Simulation summary

We ran PBEsol on Sr6AlFeO2 (space group Fm-3m, cubic) (-1.5% uniaxial strain along [111]) and found that its density of states within about 0.2 eV of the Fermi energy is 1.105 states/eV per atom, its spin polarization P close to the Fermi level is -60.61 %, its maximum site-projected spin moment is 2.752 Bohr magnetons, its E_strain is 1.338 meV/atom and its uniaxial stress (+ tensile, − compressive) is -1.136 GPa.
When CoAsO4 (space group C2/m, monoclinic) (-1.2% biaxial strain in the (100) plane) is calculated with r2SCAN+D3(BJ), the volume is 10.1 Å³/atom.
When Ba2CaO3 (space group Immm, orthorhombic) is calculated with rigid-ion Morse (force field), the volume is 18.2 Å³/atom.
We ran PET-MAD-S 1.6 (machine-learned potential) on MgZnO2 (space group P-4m2, tetragonal) and found that its volume is 11.8 Å³/atom.
We ran HLE16 on KBSiS4 (space group I-4) (remark: doubtful) and found that its hole effective mass (harmonic mean over directions) is 2.002 mₑ.
We ran HSE06 on CuGa7 (space group Fm-3m, cubic) (remark: without LO-TO splitting) and found that its highest phonon wavenumber at q = 0 (without LO–TO splitting) is 180 1/cm.
We ran MS1 on Ba4SbTe2Br (space group I4/mmm, tetragonal) and found that its formation enthalpy is -1.82 eV atom⁻¹.
We ran HSE12 on Ag2Al2SSe3 (space group C2, monoclinic) and found that its calculated E_g (direct) is 2.852 eV.
Experimentally, Zn0.8Mg0.2O (alloy, Fm-3m) has a smallest direct gap of 4.73 eV (film, abstract says band gap). We ran PBE0-1/3+SOC on MgZn4O5 (space group I-4m2, tetragonal) and found that its calculated E_g (direct) is 4.339 eV.
We ran SevenNet-l3i5 (machine-learned potential) on CdZn4S2Te3 (space group R3m, rhombohedral) (remark: without LO-TO splitting) and found that its highest phonon wavenumber at q = 0 (without LO–TO splitting) is 283 1/cm.
When Nb3C2 (space group R-3c, rhombohedral) is calculated with PBEsol (remark: without LO-TO splitting), the highest phonon wavenumber at q = 0 (without LO–TO splitting) is 671 1/cm.
We ran r²SCAN on PtNi5 (space group P-6m2, hexagonal) (+1.5% biaxial strain in the (0001) plane, other dimensions held) and found that its density of states within about 0.2 eV of the Fermi energy is 1.375 states/eV per atom, its spin polarization P close to the Fermi level is -77.12 %, its maximum site-projected spin moment is 0.875 Bohr magnetons, its E_strain is 8.358 meV/atom and its average in-plane normal stress (+ tensile, − compressive) is 7.202 GPa.
When ScAgSSe (space group Cm, monoclinic) (-1% biaxial strain in the (010) plane) is calculated with HSE06, the calculated E_g (direct) is 2.450 eV.
We ran r²SCAN on Pb3ZnSn2Te6 (space group Amm2) (remark: without LO-TO splitting) and found that its highest phonon wavenumber at q = 0 (without LO–TO splitting) is 161 1/cm.
In experiments on GeI2 (P-3m1), the band gap is 2.59 eV (optical measurement). When germanium diiodide (GeI2) (space group R-3m, rhombohedral) is calculated with TPSS, the calculated bandgap is 2.07 eV.
We ran GFN1-xTB (tight binding) on Ge3Si2C (space group P3m1, trigonal) (+0.5% biaxial strain in the (10-10) plane) and found that its volume is 20.0 Å³/atom.
When HfTiSi2O8 (space group C222) is calculated with PBEsol (remark: without LO-TO splitting), the highest phonon wavenumber at q = 0 (without LO–TO splitting) is 889 1/cm.
When SrAu2GaSn (space group Imm2, orthorhombic) is calculated with PBEsol, the volume is 22.5 Å³/atom.
We ran r²SCAN on BaAuGe (space group P-6m2, hexagonal) and found that its volume is 28.2 Å³/atom.
We ran HSE06 on Mg2AgGaTe4 (space group I-42m) (+4.5% uniaxial strain along [001], other dimensions held) and found that its frequency of the lowest Γ-point optical mode (negative values denote imaginary frequencies) is 45.51 1/cm.
When GaAl2PAs2 (space group I-4m2, tetragonal) is calculated with GW (G₀W₀@PBE), the calculated bandgap is 1.97 eV.
We ran HSE06 on Ge4SeTe3 (space group Cmmm) (remark: doubtful) and found that its conduction-band effective mass is 0.05 mₑ.
When SrMgHfPt2 (space group I-4m2, tetragonal) is calculated with MACE-MPA-0 (machine-learned potential), the G_VRH is 25.69 GPa, the Hill-averaged Young's modulus is 69.04 GPa, the elastic modulus C11 is 93.82 GPa, the elastic modulus C12 is 51.23 GPa, the elastic modulus C13 is 65.84 GPa and the elastic modulus C33 is 124.5 GPa.
We ran MACE-MPA-0 (machine-learned potential) on CTi2 (space group P-3m1, trigonal) and found that its frequency of the lowest Γ-point optical mode (negative values denote imaginary frequencies) is 202.8 1/cm.
When Pd4Ni (space group I4/mmm, tetragonal) (+2% uniaxial strain along [110]) is calculated with r²SCAN, the calculated bandgap is 0.00 eV.
We ran r²SCAN on ScCoNiB2 (space group I-4m2, tetragonal) (on the lattice of YCoNiB2) and found that its density of states within about 0.2 eV of the Fermi energy is 0.432 states/eV per atom, its intraband plasma frequency ω_p (isotropic average) is 4.432 eV, its unscreened plasma energy in the basal plane is 4.013 eV, its c-axis unscreened plasma energy is 5.168 eV, its ρ_0λ averaged over transport directions is 12.25 10⁻¹⁶ Ω m² and its basal-plane resistivity scaling figure of merit (ρ_0λ) is 14.54 10⁻¹⁶ Ω m².
When Rb2NaCaF6 (space group Fm-3m) (at 6 GPa) is calculated with PBEsol, the volume is 15.3 Å³/atom.
When 1T-platinum ditelluride (+2.25% shear strain between [1-100] and [11-20]) is calculated with WC, the density of states within about 0.2 eV of the Fermi energy is 0.421 states/eV per atom and the Fermi velocity averaged over the Fermi surface is 5.150 10⁵ m/s.
When CsAgCdO2 (space group C2/m, monoclinic) (on the lattice of CsNaCdO2) is calculated with rVV10, the calculated bandgap is 0.24 eV.
When Zn5SeTe4 (space group Imm2, orthorhombic) is calculated with HSE06, the calculated E_g (direct) is 2.054 eV.
We ran LDA on Hf2RhNiCu2Al2 (space group P-4m2, tetragonal) and found that its calculated bandgap is 0.00 eV.
We ran optB88-vdW on Hg3SbS4 (space group P-43m) and found that its density of states within about 0.2 eV of the Fermi energy is 0.640 states/eV per atom.